compound & symmetry & system & method & average volume per atom [Å^3/atom] & experimental value \\
\hline
ScZr$_{2}$Si & I$\bar{4}$m2 & - & r²SCAN & 20.0 & - \\
Y3CuSnS7 & P63 & - & HSE & 21.3 & - \\
Sc$_{3}$GaN$_{4}$ & Cmmm & - & r²SCAN & 11.0 & - \\
YNb$_{2}$Ru$_{3}$ & P4/mmm & - & PET-OMat-S (machine-learned potential) & 17.5 & - \\
LaNiCuSi & P-6m2 & - & r²SCAN & 18.1 & - \\
CoSn2 & I4/mcm & - & MACE-MPA-0 (machine-learned potential) & 18.6 & volume 18.42 Å³/atom (diffraction) \\
Nb$_{3}$Pd & Cmmm & - & r²SCAN & 17.1 & - \\
Mg$_{2}$ZnCdTe$_{4}$ & I$\bar{4}$ & - & MACE-MPA-0 (machine-learned potential) & 33.8 & - \\
Mg$_{2}$GaGe & C2 & - & DFT-LDA & 19.4 & - \\
TiCuAl4 & P3m1 & - & r²SCAN & 15.4 & - \\
Ca$_{2}$PdIn & Cmmm & - & HISS & 25.5 & - \\
wurtzite cadmium oxide & - & started as wurtzite & vdW-DF3-opt2 & 16.6 & CdO (Fm-3m): volume 12.95 Å³/atom (diffraction) \\